First-principles data

hexagonal intermetallic WCu<sub>5</sub> (P6<sub>3</sub>22, no. 182), (10-10) face, 7.8 Å thick layer by GGA-PBE → calculated band-gap energy 0.0 eV
PdNiGeSi (Pmn21), (100) surface, 6.8 Å film by r²SCAN → density of states N(E) averaged over approximately E<sub>F</sub> ± 0.2 eV 0.411 states/eV per atom
NiCu2 (C2/m) by EAM (force field) → atomic volume 12 Å3/atom
trigonal BiI<sub>3</sub> (bismuth iodide) (P-31m, no. 162) by PET-MAD-S 1.6+D3(BJ) (machine-learned potential) → atomic volume 42 Å3/atom; vs experiment: BiI3 (R-3): volume 42.23 Å³/atom (diffraction)